crystal & space group & case & method & remark & calculated electronic band gap [eV] & measured \\
\hline
CsSmCdSe$_3$ & Cmcm & on the r2SCAN+rVV10 structure & r2SCANh & 4f levels left out & 3.15 & band gap = 2.45 eV (single crystal, (001) face) \\
monoclinic GeP & C2/m & on the r2SCAN+rVV10 structure & CAM-B3LYP & - & 3.61 & band gap = 0.9 eV \\
NaInTe2 & I4/mcm & on the r2SCAN+rVV10 structure & QSGW with the vertex & - & 1.73 & - \\
CsCuS6 & P-1 & - & r2SCAN+rVV10 & - & 1.00 & band gap = 2.2 eV \\
vacancy-ordered double perovskite rubidium hexabromostannate(IV) & - & - & HSE06 hybrid DFT & - & 2.56 & - \\
h-terbium indate & - & on the r2SCAN structure & G0W0 from PBE & 4f levels left out & 3.68 & - \\
ErPdBi & F$\bar{4}$3m & - & PBE0 & 4f levels left out & 0.58 & - \\
CdSc$_2$S$_4$ thiospinel & - & on the r2SCAN structure & G0W0 from HSE06 & - & 2.66 & band gap = 2.3 eV (spinel) \\
alpha-calcium difluoride & - & - & AM05 & - & 7.39 & band gap = 12.0 eV (approximate value) \\
Cs$_2$HgSn$_3$S$_8$ & P2$_1$2$_1$2$_1$ & on the r2SCAN+rVV10 structure & DD-RSH-CAM with spin-orbit coupling & - & 3.36 & band gap = 2.72 eV (orthorhombic) \\
vacancy-ordered double perovskite cesium hexaiodotellurate(IV) & - & on the r2SCAN+rVV10 structure & G0W0 from HSE06 & - & 2.33 & optical gap = 1.52 eV (optical) \\
chalcopyrite LiGaTe2 & I-42d & on the r2SCAN+rVV10 structure & CAM-B3LYP & - & 5.02 & band gap = 2.41 eV (chalcopyrite, single crystal, 298 K) \\